1. SnGe3 [P-4m2]: GGA-PBEsol elastic stiffness coefficient c33 94.41 GPa, elastic stiffness coefficient c44 44.55 GPa, Poisson's ratio (Voigt–Reuss–Hill average) 0.244, empirical Vickers hardness estimate 5.435 GPa, polycrystalline longitudinal sound velocity 4.423 km/s, polycrystalline transverse sound velocity 2.572 km/s
2. CrTaO4 [Cmmm], -2% biaxial strain in the (001) plane: r²SCAN maximum site-projected spin moment 2.854 μB
3. Al₂TaTi [P3m1]: SevenNet-l3i5 (machine-learned potential) volume 17.1 Å³ per atom
4. NiCoB₂ [P4/mmm]: GGA-PBE frequency of the lowest Γ-point optical mode (negative values denote imaginary frequencies) -87.30 cm^-1
5. Li4OI2, sheet, +0.75% biaxial strain in its plane: DFT-LDA calculated min. direct gap 4.585 eV
6. WO3 [P4/nmm], -1.5% biaxial strain in the (100) plane, other dimensions held: MACE-MPA-0 (machine-learned potential) strain energy per atom 7.918 meV/atom, mean in-plane stress σ_∥ (positive = tensile) -6.164 GPa
7. ordered Ba₀.₅Sr₀.₅Hf₀.₅Ti₀.₅O₃ [P4/nmm], with the lattice vectors of BaSrHfZrO₆: GGA-PBE calculated min. direct gap 1.600 eV
8. CoCaO₂ [P4/mmm]: HSEsol maximum site-projected spin moment 2.232 μB
9. alpha-cristobalite silicon(IV) oxide, uniaxial [001] strain of -1.5%: non-SCC DFTB (tight binding) strain energy per atom 0.343 meV/atom, uniaxial normal stress (compression negative) -0.547 GPa
10. ordered Cd₀.₂₅Zn₀.₇₅Te [Cm]: PBE0@PBE calculated energy gap 2.57 eV
11. diarsenic triselenide (As₂Se₃), 2D sheet: HSE06@PBE VBM depth below vacuum 5.61 eV
12. NbCeBaNaO₆ [F4̄3m]: GGA-PBEsol formation energy per atom -2.86 eV atom⁻¹
13. MoW₂S₆, 2D sheet, ΔL/L_0 = +2.4% along the in-plane direction orthogonal to a shortest lattice vector, other dimensions clamped: GGA-PBEsol strain energy per atom 6.868 meV/atom, uniaxial stress (tension positive) 3.331 N/m
14. zinc-blende AlP [F-43m]: GGA-PBE (remark: without LO-TO splitting) ω_max(Γ) 426 cm^-1 [experimental value: zone-centre TO phonon 439.4 cm⁻¹ (zincblende, single crystal)]
15. IrRu₆ [P3̄m1], under 3 GPa pressure: GGA-PBEsol volume 13.3 Å³ per atom
16. α-titanium [P6₃/mmc]: WC near-Fermi-level density of states (DOS, window half-width ≈ 0.2 eV) 1.064 states/eV per atom, average Fermi velocity 2.592 10⁵ m/s
17. WNbLiO₆ [R3]: GGA-PBEsol calculated energy gap 2.76 eV
18. hcp Ag [P63/mmc]: EAM (force field) volume 17.1 Å³ per atom [experimental value: volume 17.81 Å³/atom (diffraction)]
19. GeSb₂S₄ [I4̄m2], under 1 GPa pressure: GGA-PBE volume 23.1 Å³ per atom
20. paraelectric rubidium dihydrogen orthophosphate [I4̄2d]: MACE-MPA-0 (machine-learned potential) energy relative to the P21/c phase 3.09 meV/atom
21. AlCuRu [F4̄3m]: PET-OMat-S (machine-learned potential) volume 15.2 Å³ per atom
22. cubic trilithium bismuthide: r²SCAN volume 19.0 Å³ per atom
23. SiSSe [P3m1], with the lattice vectors of GeSSe: PBE+D3(BJ) elastic stiffness coefficient c33 24.46 GPa, elastic stiffness coefficient c44 13.29 GPa
24. HfSeTe [P6̄m2], (0001) in-plane biaxial strain of -1%: DFT-LDA calculated energy gap 0.00 eV
25. SnSe, sheet, on the lattice of GeSe: HSE03 calculated min. direct gap 1.559 eV
26. Ni2TlSe2 [I4/mmm]: GGA-PBE product of resistivity and electron mean free path along the c direction 21.54 10⁻¹⁶ Ω m²
27. ordered Mn₃In₀.₅Ga₀.₅C [P4/mmm], ε_biax = +3% in the (001) plane, all other strains zero: TPSS net magnetic moment μ 1.44 Bohr magnetons per atom
28. Sn₃S₂Se [Immm]: GGA-PBEsol formation energy per atom -0.45 eV atom⁻¹
29. GaB₃N₂P₂ [Cm]: HSE06@PBE calculated energy gap 1.31 eV
30. Si3Ge2Sn [P3m1]: PET-MAD-S 1.6 (machine-learned potential) bulk modulus K 69 GPa
31. Al₈ScEu [C2/m], -2.25% strain along [010], no Poisson relaxation: DFT-LDA net magnetic moment μ 0.68 Bohr magnetons per atom
32. ordered Ba₀.₅Sr₀.₅HfO₃ [P4/mmm]: GGA-PBE CBM effective mass 0.49 m_0